Q: What does HSE06@PBE give for a sheet of CdZnF4 (+2.4% uniaxial strain along a shortest lattice vector)?
A: The ionization energy is 10.6 eV.

Task: estimate the rigid-ion Morse (force field) result for Zr3TiO8 (I-42m, no. 121) ((001) biaxial strain, ε = +1%).
Answer: volume 11 Å³ per atom

Q: What does r2SCAN+rVV10 give for WMoSi4 (P4/mmm, no. 123)?
A: The volume is 13 Å³ per atom.

Task: estimate the PET-OMat-S (machine-learned potential) result for Ni (nickel) (uniaxially strained by -0.75% along [110]).
Answer: energy relative to the unstrained cell 0.503 meV/atom and uniaxial stress, positive in tension -2.028 GPa

Task: estimate the DFT (PBEsol) result for YNbMo2 (P2/m, no. 10).
Answer: density 8.439 g/cm³, mean distance to the nearest neighbour 2.736 Å, lattice constant a 2.900 Å, lattice constant b 4.395 Å, lattice constant c 5.846 Å and β of the conventional cell 99.30 °

Q: What does PET-MAD-S 1.6+D3(BJ) (machine-learned potential) give for Zn2SeTe (P-4m2, no. 115)?
A: The volume is 25 Å³ per atom.

Q: What does DFT (PBE) give for MgGd2Ge2 (P4/mbm, no. 127) (uniaxially strained by -0.75% along [001])?
A: The lattice constant a is 7.364 Å, the lattice constant c is 4.256 Å, the density is 6.964 g/cm³, the mean distance to the nearest neighbour is 2.797 Å, the shortest distance from Ge to its first shell of neighbours is 2.552 Å and the longest distance from Ge to its first shell of neighbours is 2.552 Å.
Measurements on unstrained MgGd2Ge2 (P4/mbm) find a = 7.291, c = 4.283 Å (diffraction).

Task: estimate the DFT-LDA result for PbZnSeTe (Pmm2, no. 25).
Answer: lowest optical phonon at the zone centre (negative if imaginary) -77.39 cm⁻¹

Q: What does DFT (PBE) give for L12 LaPb3 (Pm-3m)?
A: The volume is 31 Å³ per atom.
As measured, it has a volume of 30.16 Å³/atom (diffraction).

Task: estimate the PBE0@PBE result for CsKF2 (R-3m) (at 2 GPa).
Answer: calculated band gap 9.0 eV

Q: What does DFT (PBE) give for a 2D sheet of CuMgO2 (same cell size and shape as SnMgO2)?
A: The mean distance to the nearest neighbour is 1.965 Å, the height between the outermost atoms is 5.923 Å and the mean distance from the Cu site to its 4 nearest neighbours is 2.151 Å.

Task: estimate the PET-OMat-S (machine-learned potential) result for In3AlN4 (P3m1, no. 156).
Answer: formation energy -0.3 eV per atom

Q: What does DFT (PBE) give for Zr4C3N (Pm-3m, no. 221)?
A: The density of states within about 0.2 eV of the Fermi level is 0.196 states/eV per atom.

Task: estimate the PBE0@PBE result for HfSi5N8 (I-4, no. 82) (under uniaxial strain of +1.6% in the [001] direction, other dimensions fixed).
Answer: calculated smallest direct gap 5.471 eV

Task: estimate the GW (G0W0 from PBE) result for Al2PAs (P3m1, no. 156) ((0001) biaxial strain, ε = +2%).
Answer: calculated band gap 2.2 eV

Q: What does LAK give for Hf2Zr3O10 (R-3m, no. 166)?
A: The hole mass (harmonic mean over directions) is 0.724 m_e.